NbPt2 [Fd-3m] by SCAN => cell volume per atom 15.9 Å³ per atom [lab value: NbPt2 (Immm): volume 15.60 Å³/atom (diffraction)]
Zr2TiS3H3Cl3 [Cm] by rVV10 => cell volume per atom 16.6 Å³ per atom
W2RuPt3Ni2 [Fmmm] by DFT-PBEsol => cell volume per atom 13.8 Å³ per atom
PbSi2CGe2 [P3m1] by DFT-r2SCAN => cell volume per atom 20.4 Å³ per atom